First-principles data

V4W [R-3m], at 12 GPa / r2SCAN+SOC / DOS within ~0.2 eV of E_F 1.312 states/eV per atom
Ge2As2Te5 [P-3m1], ε_biax = -1.6% in the (10-10) plane / r2SCAN+rVV10 (remark: doubtful: the gap is so narrow that the bands may be crossed or inverted) / calculated E_gap 0.06 eV
B3 magnesium oxide / SG4 / V/N 11.9 A^3/atom; vs measured: MgO (Fm-3m): volume 9.28 Å³/atom (77 K, diffraction)
Al3NP2 [C222] / r2SCAN / a 5.095 Å / b 15.20 Å / c-axis lattice parameter 5.111 Å / density 2.634 g/cm3 / mean NN distance 2.098 Å
Ti2GaC [R3m] / PBEsol / elastic constant C13 66.76 GPa / elastic constant C33 285.1 GPa / elastic constant C44 100.5 GPa / Drude ħω_p (rms average over x, y and z) 3.727 eV / in-plane Drude plasma frequency 4.438 eV / Drude ħω_p (c-axis component) 1.512 eV
MnPdO4 [P-1] / HSE06 / calculated E_gap 2.67 eV
bromine monochloride [Cmcm], +1% biaxial strain in (100), no Poisson relaxation / rVV10 (remark: doubtful: it relaxed to a cell whose proportions differ from the given one's by over 8%) / frequency of the lowest Γ-point optical mode (negative values denote imaginary frequencies) 44.20 cm^-1
MgHg2Cd2S5 [Imm2] / HSE06 / calculated E_gap 1.53 eV